First-principles data

formula  space group  system  measured  theory  mean atomic volume [Å³ per atom]
ordered In0.6Ga0.4P  R3m  -0.75% uniaxial strain parallel to [11-20]  -  GFN1-xTB (tight binding)  24.5
CsCoNO4  Pna21  -  -  PBE+U  14.8
InNiAu2Sn2  Immm  -  -  r²SCAN  19.7
ScBiO3  R3c  -  ScBiO3 (C2): volume 13.73 Å³/atom (diffraction)  MACE-MPA-0 (machine-learned potential)  14.2
BiTe  Fm-3m  ε_biax = +1.5% in the (110) plane  unstrained BiTe (Fm-3m): volume 33.85 Å³/atom (diffraction)  LDA  32.9
LiF  Fm-3m  +0.5% uniaxial strain along [001]  unstrained LiF (Fm-3m): volume 8.17 Å³/atom (diffraction)  GGA-PBE  8.4
δ-WN  P-6m2  -  volume 10.23 Å³/atom (diffraction)  GGA-PBE  10.3
BaSb2O6  P-31m  -  volume 15.59 Å³/atom (294 K, diffraction)  GGA-PBEsol  15.9